KPH2 [Imm2] by DFT (LDA) → calculated direct band gap 1.781 eV
Al3 P1 Sb2 [#119], -1% (110) biaxial strain by vdW-DF-C09 → calculated direct band gap 0.864 eV
2H-BaNiO3 [P63/mmc], +3% biaxial strain in the (0001) plane by r2SCAN50 → calculated direct band gap 6.078 eV
monoclinic BaCO₃ [#11], at a pressure of 8 GPa by vdW-DF-cx → calculated direct band gap 4.672 eV
Al1 In1 N2 [#156] by DD-r2SCANH → calculated direct band gap 2.411 eV; vs expt.: Al0.5In0.5N (alloy, wurtzite, P63mc): optical gap = 2.56 eV (film, sputtered on sapphire, degenerate n-type 10^20-10^21 cm-3, Burstein-Moss shifted)
Cu3 P1 S4 [#31], +0.8% (001) biaxial strain by r2SCAN+D4 → calculated direct band gap 1.380 eV
Ra2CdSeO6 [Fm-3m] by hybrid DFT (HSE06) → calculated direct band gap 1.449 eV, Voigt–Reuss–Hill shear modulus 55.98 GPa, Young's modulus (Voigt–Reuss–Hill average) 145.5 GPa, elastic constant C11 173.1 GPa, elastic constant C12 95.28 GPa, elastic constant C44 71.46 GPa
HfS2 [R-3m], +1% uniaxial strain along [0001] by GW (G0W0 from r2SCAN) → calculated direct band gap 3.381 eV
perovskite KZnF3 [Pm-3m], at 15 GPa by DFT (PBEsol) → calculated direct band gap 6.744 eV
AgGaSnO4 [I-4] by DFT (r2SCAN) → calculated direct band gap 1.231 eV
Pb3SnSeTe3 [P4/mmm] by HISS+SOC → calculated direct band gap 0.427 eV
La1 O6 Pt1 Sb1 [#149], +1.6% biaxial (0001) strain at constant perpendicular cell length by DFT (r2SCAN) → calculated direct band gap 2.761 eV
rock-salt PbSe, +2.4% biaxial (110) strain at constant perpendicular cell length by vdW-DF2 → calculated direct band gap 0.718 eV; vs expt.: unstrained PbSe (rocksalt, Fm-3m): smallest direct gap = 0.29 eV (300 K, direct)
Cd1 Hg1 S3 Se1 Zn2 [#38], +2.25% (100) biaxial strain by r2SCAN-L → calculated direct band gap 0.497 eV
Ba1 Bi1 H1 Zn1 [#156] by DD-RSH-CAM → calculated direct band gap 0.998 eV
Mg1 N2 Sn1 [#122], uniaxial [100] strain of -2% by HLE16 → calculated direct band gap 1.784 eV; vs expt.: unstrained Mg1 N2 Sn1 (alloy, Fm-3m): band gap = 2.3 eV
Si3 Sn1 [#160], +1.6% biaxial (0001) strain at constant perpendicular cell length by B1WC → calculated direct band gap 0.952 eV
Ga1 Lu1 O3 [#155] by r2SCAN+D3(BJ)-ATM → calculated direct band gap 3.792 eV
Ga2 Na2 O1 Se3 [#5] by hybrid DFT (HSE06) → calculated direct band gap 2.978 eV
Bi1 Cs1 Na2 [#59], uniaxial [010] strain of -1% by hybrid DFT (HSE06) → calculated direct band gap 0.428 eV
Cd4ZnSe2Te3 [R3m] by HSE03 → calculated direct band gap 0.786 eV
Hf1 S6 Ti1 Zr1 [#149] by OFR2 → calculated direct band gap 1.156 eV
Ag2 Cu1 Ta1 Te4 [#111] by B1WC → calculated direct band gap 2.406 eV
Bi1 Sb1 Te3 [#10], at a pressure of 0.5 GPa by HSE06+D3(BJ) → calculated direct band gap 0.354 eV